{"compound": "cubic ZnRbF₃", "system": "(110) biaxial strain, ε = -1%", "method": "DFT-PBEsol", "remark": "doubtful", "harmonic average of the effective mass of holes over crystal directions [m_e]": 1.087}
{"compound": "Fe₂OSe", "space_group": "Cmmm", "system": "(001) biaxial strain, ε = +2%", "method": "PET-OMat-S (machine-learned potential)", "E_strained − E_unstrained [meV per atom]": 9.241, "avg. in-plane stress (+ = tension) [GPa]": 4.618}
{"compound": "PdSe", "space_group": "P6₃mc", "method": "SevenNet-l3i5 (machine-learned potential)", "remark": "doubtful: it relaxed to a cell whose proportions differ from the given one's by over 8%", "mean atomic volume [A^3/atom]": 23.0, "experiment": "PdSe (P42/mbc): volume 19.50 Å³/atom (153 K, diffraction)"}
{"compound": "rock-salt BaS", "space_group": "Fm-3m", "system": "+2% uniaxial strain along [001]", "method": "PW91", "calculated bandgap [eV]": 2.17, "experiment": "unstrained BaS (NaCl structure, Fm-3m): band gap 3.81 eV (2 K, indirect, X-Gamma)"}
{"compound": "Co3NiSi8", "space_group": "I4/mmm", "system": "+1% biaxial strain in the (001) plane", "method": "DFT-PBE", "electronic density of states near the Fermi level (within about 0.4 eV) [states/eV per atom]": 0.277, "E_strained − E_unstrained [meV per atom]": 1.679, "avg. in-plane stress (+ = tension) [GPa]": 2.120}
{"compound": "Cr₄MgO₈", "space_group": "F-43m", "system": "(001) biaxial strain, ε = +1%", "method": "PET-OMat-S (machine-learned potential)", "mean atomic volume [A^3/atom]": 11.6}
{"compound": "hexagonal GaP", "system": "+5.4% shear, axes [0001] and [11-20]", "method": "GFN1-xTB (tight binding)", "E_strained − E_unstrained [meV per atom]": 6.594, "shear stress [GPa]": 1.739}
{"compound": "TaAs", "space_group": "I41md", "system": "-0.5% biaxial strain in the (001) plane", "method": "MACE-MPA-0 (machine-learned potential)", "lowest Γ-point phonon frequency excluding acoustic modes (imaginary reported as negative) [cm^-1]": 113.8}
{"compound": "t-HfO₂", "system": "uniaxial [100] strain of +1.6%", "method": "MACE-MPA-0 (machine-learned potential)", "E_strained − E_unstrained [meV per atom]": 1.588, "uniaxial tensile stress (negative in compression) [GPa]": 2.788}
{"compound": "ordered Sn₀.₅Ge₀.₅", "space_group": "I-4m2", "system": "uniaxial [110] strain of +3.6%", "method": "PET-OMAD-S (machine-learned potential)", "mean atomic volume [A^3/atom]": 22.9}
{"compound": "Sc₄Li₁₂SO₁₁", "space_group": "Amm2", "method": "DFT-PBEsol", "remark": "without LO-TO splitting", "top zone-centre optical mode [cm^-1]": 701}
{"compound": "WNbSe₄", "space_group": "P-6m2", "method": "vdW-DF", "mean atomic volume [A^3/atom]": 23.8}
{"compound": "PtCo₂RuSi₈", "space_group": "Pmmm", "method": "DFT-PBEsol", "remark": "without LO-TO splitting", "top zone-centre optical mode [cm^-1]": 404}
{"compound": "MnMg₇As₄", "space_group": "P-42m", "system": "under 1 GPa pressure", "method": "DFT-PBE", "unit-cell parameter a [Å]": 6.208, "lattice constant c [Å]": 7.036, "ρ [g/cm³]": 3.214, "nearest-neighbor distance averaged over all atoms [Å]": 2.625, "minimum distance from Mn to its nearest neighbors [Å]": 2.473, "longest Mn–neighbour distance in the first coordination sphere [Å]": 2.473}
{"compound": "PrCd₃", "space_group": "R-3m", "system": "(0001) biaxial strain, ε = +2%", "method": "DFT-PBE", "net spin moment [μ_B/atom]": 0.00}
{"compound": "TlPt₅Si", "space_group": "P4/mmm", "system": "(001) biaxial strain, ε = +0.75%", "method": "PBE+rVV10L", "electronic density of states near the Fermi level (within about 0.2 eV) [states/eV per atom]": 0.492}